{"compound": "ordered Cd0.125Zn0.875Te", "space_group": "R3m", "system": "biaxially strained by +2% in the (0001) plane, cell otherwise fixed", "method": "r2SCAN", "calculated Eg^dir [eV]": 1.240}
{"compound": "scheelite-type PbWO4", "space_group": "I41/a", "measured": "formation enthalpy = -1121 kJ/mol (tetragonal)", "method": "MS2", "remark": "doubtful: it includes the strain energy of another functional's geometry", "ΔHf [eV/atom]": -1.86}
{"compound": "BiSbSe3", "system": "two-dimensional structure", "method": "HSE06@PBE", "E_vac − E_VBM [eV]": 5.93}
{"compound": "TaNb2B2", "space_group": "P4/mbm", "system": "(001)-plane biaxial strain: +1.5%", "method": "r2SCAN", "average volume per atom [Å³/atom]": 12.9}
{"compound": "HfGe2TiO8", "space_group": "C2/m", "system": "(010)-plane biaxial strain: -2%", "method": "r2SCAN", "unit cell dimension a [angstrom]": 8.970, "b-axis lattice constant [angstrom]": 6.029, "c lattice constant [angstrom]": 4.495, "calculated density [g cm⁻³]": 6.827, "average nearest-neighbour interatomic distance [angstrom]": 1.902, "shortest Ti nearest-neighbour distance [angstrom]": 1.930}
{"compound": "Ca3In", "space_group": "Fm-3m", "method": "PBEsol", "average volume per atom [Å³/atom]": 31.2}
{"compound": "Cu2ZnPbS4", "space_group": "Pmn21", "method": "PET-OMAD-S (machine-learned potential)", "remark": "without LO-TO splitting", "ω_max(Γ) [cm-1]": 316}
{"compound": "CdHg2Te3", "space_group": "C2", "method": "rev-vdW-DF2", "average volume per atom [Å³/atom]": 32.1}
{"compound": "ordered Ge0.75Si0.25", "space_group": "C2/m", "system": "(100)-plane biaxial strain: -0.8%", "method": "PBEsol", "lowest optical phonon frequency at Γ (imaginary shown as negative) [cm-1]": 77.03}
{"compound": "FeSe", "space_group": "P63/mmc", "system": "no spin", "method": "MS2", "remark": "doubtful: it includes the strain energy of another functional's geometry", "relative energy vs. the run started from ferromagnetic order [meV per Fe atom]": -24.41}
{"compound": "FeB-type TiSi", "space_group": "Pnma", "system": "-1% uniaxial strain parallel to [010]", "method": "PET-OMat-S (machine-learned potential)", "strain energy Es [meV/atom]": 0.845, "axial stress under uniaxial loading (tensile positive) [GPa]": -1.826}
{"compound": "AgY2Ge2", "space_group": "P4/mbm", "system": "+1% biaxial strain in the (100) plane", "method": "PBE", "strain energy Es [meV/atom]": 1.729, "mean in-plane normal stress in the tension-positive convention [GPa]": 1.378}
{"compound": "CaNiPI", "space_group": "R3m", "method": "PBE", "ΔHf [eV/atom]": -0.77}
{"compound": "MnFePdNi5", "space_group": "Immm", "system": "(010)-plane biaxial strain: +2.4%", "method": "PBEsol", "average volume per atom [Å³/atom]": 11.7}
{"compound": "MnCoPdNi", "space_group": "Pmm2", "method": "PBE", "D(E) averaged from about 0.2 eV below to about 0.2 eV above EF [states/eV per atom]": 0.800, "mean Fermi speed [10⁵ m/s]": 2.826, "spin polarization P close to the Fermi level [%]": -45.15, "maximum spin magnetic moment on a single atom [Bohr magnetons]": 3.375}
{"compound": "Cd2SSe", "space_group": "R-3m", "method": "MACE-MPA-0 (machine-learned potential)", "lowest optical phonon frequency at Γ (imaginary shown as negative) [cm-1]": 37.41}
{"compound": "O3-NaRhO2", "space_group": "R-3m", "measured": "band gap = 1.8 eV (298 K, UV-vis diffuse reflectance)", "method": "HSE06", "calculated bandgap energy [eV]": 3.24}
{"compound": "Sb2Te2S", "space_group": "R3m", "method": "MACE-MPA-0+D3(BJ) (machine-learned potential)", "stiffness matrix element C44 [GPa]": 28.50, "Poisson's ratio (Voigt–Reuss–Hill average)": 0.321}
{"compound": "Mo3P", "space_group": "I-42m", "system": "-1.2% biaxial strain in the (001) plane", "measured": "unstrained Mo3P (I-42m): a = 9.793, c = 4.825 Å (173 K, diffraction); unstrained Mo3P (tetragonal, I-42m): density = 9.07 g/cm³", "method": "r2SCAN", "unit cell dimension a [angstrom]": 9.688, "c lattice constant [angstrom]": 4.875, "calculated density [g cm⁻³]": 9.258, "average nearest-neighbour interatomic distance [angstrom]": 2.447, "shortest P nearest-neighbour distance [angstrom]": 2.417, "maximum first-shell bond length around phosphorus [angstrom]": 2.512}
{"compound": "VNi2", "space_group": "I4/mmm", "system": "constrained to the TaNi2 lattice", "method": "PBE", "D(E) averaged from about 0.2 eV below to about 0.2 eV above EF [states/eV per atom]": 0.833, "mean Fermi speed [10⁵ m/s]": 2.135}
{"compound": "TaVCSi", "space_group": "R3m", "system": "P = 10 GPa", "method": "SCAN", "D(E) averaged from about 0.2 eV below to about 0.2 eV above EF [states/eV per atom]": 0.873, "mean Fermi speed [10⁵ m/s]": 3.524}
{"compound": "TaW", "space_group": "Cmmm", "system": "-2.25% uniaxial strain parallel to [001]", "method": "PBEsol", "D(E) averaged from about 0.2 eV below to about 0.2 eV above EF [states/eV per atom]": 0.720, "mean Fermi speed [10⁵ m/s]": 6.589, "strain energy Es [meV/atom]": 6.182, "axial stress under uniaxial loading (tensile positive) [GPa]": -5.577}
{"compound": "InGa3TeSe3", "space_group": "P3m1", "system": "sheared by +2.4% between the [1-100] and [11-20] axes", "method": "PBE+D3(BJ)", "average nearest-neighbour interatomic distance [angstrom]": 2.537, "shortest Te nearest-neighbour distance [angstrom]": 2.630, "maximum first-shell bond length around tellurium [angstrom]": 2.638}
{"compound": "In4Te2SeS", "space_group": "P3m1", "method": "PBE+D3(BJ)", "unit cell dimension a [angstrom]": 4.132, "c lattice constant [angstrom]": 16.83, "calculated density [g cm⁻³]": 5.509, "average nearest-neighbour interatomic distance [angstrom]": 2.717, "shortest Se nearest-neighbour distance [angstrom]": 2.678, "maximum first-shell bond length around selenium [angstrom]": 2.678}